Computed values

CaY2BeO5 [No. 33] by DD-r2SCANH with spin-orbit coupling => Eg^dir − Eg (DD-r2SCANH) 0.00 eV
Nb3Se2 [No. 164] by rev-vdW-DF2 => average volume per atom 20 A^3/atom
BaMg12 [I4/mmm] by r2SCAN+rVV10 => density 2.16 g/cc, formation energy with respect to competing phases 7 meV/atom, E_coh per atom 1.89 eV/atom, density of states at the Fermi level 0.38 per eV per atom
TiNi6Zn5 [Cmmm] by r2SCAN => average volume per atom 12 A^3/atom
Ce2PdGa7 [No. 99] by r2SCAN (remark: the magnetic order is undecided) => magnetization M 0.2 Bohr magnetons per atom
Sc16O15 [No. 166], (10-14)-oriented surface by r2SCAN (remark: on the ScO side of (10−14), nearest to Sc) => r2SCAN H2(g) dissociative chemisorption barrier 0.069 eV
Ta5Ru [No. 12] by r2SCAN, quasi-harmonic to first order => mean linear thermal expansion coefficient at 300 K from r2SCAN 6.0 ppm/K, linear thermal expansivity α averaged from 300 K to 1000 K using the r2SCAN meta-GGA 6.2 ppm/K, r2SCAN Grüneisen parameter γ at 300 K 1.70, thermal pressure coefficient αK_T at 300 K calculated with r²SCAN 4.01 MPa/K
CoIn2 [No. 70], (011)-oriented surface by RPBE => H adsorption energy (RPBE) -0.06 eV, S adsorption energy (RPBE) -0.863 eV, RPBE adsorption energy of H relative to that of S 0.80 eV
Mg15Cd9Te8Se16 [No. 1], spin polarization neglected by HSEsol => density 4.42 g/cc
WPt [No. 227] by r2SCAN => density 20.36 g/cc, formation energy with respect to competing phases 312 meV/atom, E_coh per atom 6.77 eV/atom, density of states at the Fermi level 0.88 per eV per atom
ZrPdAl2 [No. 63], (041)-oriented surface by r2SCAN => work function 4.0 eV
CuCdAlTe3 [No. 8] by the study of doping limits (r2SCAN+rVV10, against HSE06's band edges) => CBM energy minus n-type Fermi-level pinning energy 0.814 eV, p-type pinning energy relative to the VBM -0.09 eV
ordered Mg0.5Hg0.5O [No. 166] by a search for surface states (r2SCAN) => calculated intrusion of empty surface bands into the bulk gap 0.00 eV, calculated intrusion of filled surface bands into the bulk gap 0.00 eV, calculated portion of the bandgap spanned by surface states 0.00 eV
TaPtTe5 [Cmcm], (010) surface by r2SCAN+D4 => E_surf 0.1 J m⁻²
TlLaP2S6 [No. 14] by r2SCAN+U ΔSCF, scaled to measurement => Ce³⁺ 4f→5d_1 excitation energy 3.28 eV, Eem(Ce³⁺, 5d → 4f) 2.81 eV
Ge2Te3 [No. 1] by r2SCAN => shear modulus μ 6 GPa, tensile modulus 14 GPa
ordered Cd0.5Zn0.5S [No. 122], (100)-oriented surface by r2SCAN => E_surf 0.7 J m⁻²
Ag3AuTe2 [No. 214] by r2SCAN+rVV10 => average volume per atom 23 A^3/atom [lab value: volume = 23.37 Å³/atom (diffraction)]
Cd2Al2S5 [No. 160] by HSE06 => calculated minimum direct band gap 2.36 eV
Sr2Pt7Ga12 [No. 174], B in an interstitial position by r2SCAN => binding energy of an extra boron atom to the host lattice -1.35 eV, relaxation volume Ω_rel of an interstitial boron atom 12.3 Å3, difference in total cell magnetic moment (with minus without one interstitial B atom) 0.00 μB
CaLa2Bi2 [No. 139] by r2SCAN => density 6.94 g/cc, formation energy with respect to competing phases 35 meV/atom, E_coh per atom 3.95 eV/atom, density of states at the Fermi level 0.56 per eV per atom
brownmillerite Sr2ScGaO5 by r2SCAN+rVV10 => average volume per atom 14 A^3/atom
Er3Rh7P4 [C2/m], (112) surface by r2SCAN => work function 4.2 eV
GaAl2P3 [No. 9], vanadium incorporated on the Al sublattice by r2SCAN, against HSE06's band edges => donor level below the CBM 1.94 eV, EA − EV 2.06 eV, min(ET − EV, EC − ET) for the deepest defect level 0.35 eV